## Cr2TeO6 (P42/mnm), -0.75% biaxial strain in the (001) plane
LDA+U results
remark: not the ground state
largest single-site spin moment (m_max): 2.812 μ_B
observed: unstrained Cr2TeO6 (P42/mnm): ordered moment = 2.45 μB (for Cr, 4.2 K)

## titanium tantalum germanide (TiTaGe4) (F222), biaxial ε∥ = +0.5%, (100) plane
DFT (PBE) results
V/N: 16.4 A^3/atom

## bismuth telluride (BiTe) (P-3m1), biaxial ε∥ = -1.5%, (0001) plane
PBE+D3(BJ) results
out-of-plane strain ε⊥ for the (0001) orientation: 1.685 %

## GeTiO4 (P-421m), +0.8% biaxial strain in the (001) plane
DFT (PBE) results
theoretical bandgap energy: 1.48 eV

## ordered Na3.5Li0.5B2O5 (P1), biaxial ε∥ = -2%, (001) plane
HSE06@PBE results
theoretical smallest direct gap: 5.527 eV

## AgCoP2O7 (P21)
PBE+U results
largest single-site spin moment (m_max): 2.770 μ_B

## Ir
DFT (PBEsol) results
average DOS within approximately ±0.2 eV of the Fermi level: 0.898 states/eV per atom
mean magnitude of the group velocity on the Fermi surface: 8.019 10⁵ m/s
G_VRH: 242.8 GPa
VRH-averaged elastic modulus E: 603.6 GPa
elastic modulus C11: 645.3 GPa
elastic modulus C12: 264.0 GPa
observed: shear modulus = 209 GPa (fcc), Young's modulus = 520 GPa (polycrystal, annealed), C11 = 580 GPa (single crystal, 300 K), C12 = 242 GPa (fcc, 298 K)

## tantalum molybdenum nitride (TaMo3N4) (C2/m)
DFT (PBEsol) results
mass density: 10.88 g/cm^3
nearest-neighbor distance averaged over all atoms: 2.165 Å
length of lattice vector a: 12.38 Å
unit-cell edge length b: 2.865 Å
lattice parameter c: 4.919 Å
interaxial angle β in the conventional cell: 113.3 °